GGA-PBEsol gives Al4GaYN6 (Cm, #8) (+3% biaxial strain parallel to (100)) a theoretical bandgap of 2.39 eV. HSE06+D3(BJ) gives InSc3N4 (R-3m, #166) a theoretical bandgap of 1.72 eV. mBJ gives SnZrSrPbO6 (P4/mmm, #123) a theoretical bandgap of 3.21 eV. B3LYP predicts that Zn2Cd2S3Se (P3m1, #156) has a theoretical bandgap of 2.19 eV. r²SCAN gives W3HfO8 (Immm, #71) a theoretical bandgap of 0.00 eV. In the lab, ZrSSe (alloy, P-3m1) shows a band gap of 1.32 eV (optical absorption). GW (G0W0@PBE) predicts that ZrSSe (P3m1) has a theoretical bandgap of 1.12 eV. GGA-PBEsol predicts that RuNb (P4/mmm, #123) (under +1.2% shear between [110] and [001]) has a theoretical bandgap of 0.00 eV. GGA-PBE predicts that a 2D form of VWS4 (biaxial strain ε∥ = +3%) has a theoretical bandgap of 0.00 eV. r²SCANh predicts that TiSi3O8 (Cmmm, #65) (under biaxial strain of -2.4% in the (100) plane, other dimensions fixed) has a theoretical bandgap of 3.41 eV. vdW-DF-C09 gives NaBrF6 (R-3) a theoretical bandgap of 3.29 eV. r²SCANh gives Ba3HfTi2O9 (P4mm) (-3% uniaxial strain along [001], other dimensions held) a theoretical bandgap of 2.94 eV. PBE0 gives Ge2STe (Cm) a theoretical bandgap of 1.30 eV.